| crystal | space group | system | method | calculated energy gap [eV] | expt. |
|---|---|---|---|---|---|
| CdZn3Se4 | Amm2 | - | evGW@r2SCAN | 2.58 | CdZn3Se4 (alloy, F-43m): band gap = 2.46 eV (film, 15 K, photoluminescence) |
| LaYMo2N6 | Pm | +1.2% uniaxial strain along [001] | M06-HF | 7.84 | - |
| K3TaTe4 | I-43m | - | r2SCAN0 | 2.79 | - |
| CuAgHgSiTe4 | I-4 | - | HSE06 hybrid DFT | 0.71 | - |
| InGa6As5Sb2 | Imm2 | external pressure of 1.5 GPa | HSE06 hybrid DFT | 0.69 | - |
| Sn3PtS6Se2 | P3m1 | +2.4% [11-20] uniaxial strain | HSE06+D3(BJ) | 0.75 | - |
| PdAuZn | I4mm | +2.25% biaxial strain in the (001) plane | HSE06 hybrid DFT | 0.00 | - |
| Ca2ZnN2 | C2/m | - | HSE06 hybrid DFT | 1.32 | Ca2ZnN2 (crystalline Ca2ZnN2, I4/mmm): band gap = 1.6 eV (powder) |
| Rb3NbSeTe3 | R3m | -2.4% biaxial strain in the (0001) plane | LMBJ | 1.59 | - |
| FeSi-type ruthenium monosilicide | - | under uniaxial strain of +1% in the [110] direction, other dimensions fixed | r2SCAN meta-GGA | 0.27 | unstrained RuSi (P213): band gap = 0.31 eV (activated resistivity) |
| MgZnGe2As4 | Pc | - | M06-SX | 1.40 | - |
| Ga2AlBi3 | Pmm2 | lattice parameters set to Ga2AlSb3 values | HSE06 hybrid DFT | 0.00 | - |
| Ga2AlP3 | Cmc21 | - | BEEF-vdW | 1.76 | - |
| CaB2GeO6 | R-3 | - | DFT (PBEsol) | 4.67 | - |
| AgCuAl2 | I-4m2 | - | HSE06 hybrid DFT | 0.00 | - |
| Sc3CuIn2Al3 | P-62m | - | LDA+SOC | 0.00 | - |
| Y2IrNiB2N2 | P-4m2 | - | HSE06 hybrid DFT | 0.00 | - |
| Cl3F | Cmc21 | external pressure of 2 GPa | PBEsol+D3 | 1.51 | - |
| CsSiH3 | P21/m | - | SCAN0 | 3.57 | - |
| ScHfTi2N4 | P2/m | - | MS0 | 0.00 | - |
| AuC2N3 | Cmcm | +2.4% isotropic strain within the (001) plane | GW (G₀W₀@PBE) | 4.17 | - |
| Al2Ir | C2/m | lattice parameters set to Al2Cu values | HSE06 hybrid DFT | 0.00 | - |
| V2MoO8 | Cmm2 | - | evGW0@r2SCAN | 2.52 | - |
| Hf4Ta2Nb2Si3Ge | C2 | - | r2SCAN meta-GGA | 0.00 | - |